Calculated properties

When monoclinic IrTi4Zr (space group C2/m, monoclinic) (biaxial ε_∥ = +0.75%, (001) plane) is calculated with r2SCAN, the volume is 17.4 Å³ per atom.

We ran PET-OMAD-S (machine-learned potential) on trigonal TiWSi2C4 (space group P3m1, trigonal) (P3m1 ordered phase, 20% dissimilar pairs) and found that its volume is 11.6 Å³ per atom.

We ran TM on hexagonal Cu2Ru3Ba (space group P6/mmm, hexagonal) and found that its volume is 17.0 Å³ per atom.

When orthorhombic NiZr3O (space group Cmcm, orthorhombic) is calculated with r2SCAN, the volume is 16.0 Å³ per atom.

We ran PET-OMAD-S (machine-learned potential) on rhombohedral ordered Sn0.6Ge0.1Si0.3 (space group R3m, rhombohedral) (biaxial ε_∥ = -1.5%, (0001) plane) and found that its volume is 28.1 Å³ per atom.

We ran PBEsol on cubic InAuTi6 (space group Pm-3, cubic) (external pressure of 1.5 GPa) and found that its volume is 16.4 Å³ per atom.

We ran SevenNet-0 (machine-learned potential) on tetragonal AuSr2LiO4 (space group P4/mmm, tetragonal) (biaxial ε_∥ = -1%, (001) plane) and found that its volume is 14.2 Å³ per atom.

We ran PBEsol on rhombohedral Al5N3PAs (space group R3m, rhombohedral) (external pressure of 10 GPa) and found that its volume is 12.8 Å³ per atom.

We ran PBEsol on rhombohedral Cd2Pb3S3Te2 (space group R3m, rhombohedral) (under uniaxial strain of +3% in the [1-100] direction) and found that its volume is 26.3 Å³ per atom.

When tetragonal ordered Ba0.8Ca0.2O (space group I4/m, tetragonal) is calculated with r2SCAN, the volume is 19.8 Å³ per atom.

When tetragonal Ta2SrO6 (space group P4/mmm, tetragonal) (biaxial ε_∥ = -1%, (001) plane) is calculated with r2SCAN, the volume is 13.6 Å³ per atom. In the lab, unstrained Ta2SrO6 (Pnma) shows a volume of 13.12 Å³/atom (diffraction).

We ran SevenNet-l3i5+D3(BJ) (machine-learned potential) on orthorhombic C4H10N2O2 (space group Pnma, orthorhombic) (biaxial ε_∥ = -0.8%, (100) plane) and found that its volume is 9.6 Å³ per atom. When unstrained C4H10N2O2 (Pnma) is measured, the volume is 10.03 Å³/atom (293 K, diffraction).

We ran PBEsol on TiAlO3 (space group R3m) and found that its volume is 10.2 Å³ per atom.

When rhombohedral GaIn6N6Sb (space group R3m, rhombohedral) is calculated with PBEsol, the volume is 16.9 Å³ per atom.

When triclinic C10H6Br2AgI4N2 (space group P-1, triclinic) (external pressure of 2 GPa) is calculated with r2SCAN+D3(BJ), the volume is 16.2 Å³ per atom.

When orthorhombic GaAg3Sr4 (space group Pmm2, orthorhombic) is calculated with HISS, the volume is 32.7 Å³ per atom.

We ran r2SCAN on tetragonal AlCo4Nb3 (space group P4/mmm, tetragonal) and found that its volume is 13.3 Å³ per atom.

When rhombohedral InZn3Y4 (space group R-3m, rhombohedral) (biaxial ε_∥ = -1%, (11-20) plane) is calculated with SevenNet-l3i5 (machine-learned potential), the volume is 23.8 Å³ per atom.

We ran PBEsol on ZrTi5AlAs2 (space group Amm2) and found that its volume is 16.7 Å³ per atom.

We ran PET-OMAD-S (machine-learned potential) on orthorhombic ZnAgTe2 (space group Amm2, orthorhombic) and found that its volume is 29.0 Å³ per atom.

We ran PET-OMat-S (machine-learned potential) on cubic AgNi4La (space group F-43m, cubic) and found that its volume is 15.1 Å³ per atom.

We ran r2SCAN on cubic CaHF (space group P-43m, cubic) and found that its volume is 13.4 Å³ per atom.

When SrRh2SiGe (space group Cm) is calculated with HSE06, the volume is 18.4 Å³ per atom.

We ran PET-MAD-S 1.6 (machine-learned potential) on Ti2RuNiBi2 (space group I-42d) and found that its volume is 19.2 Å³ per atom.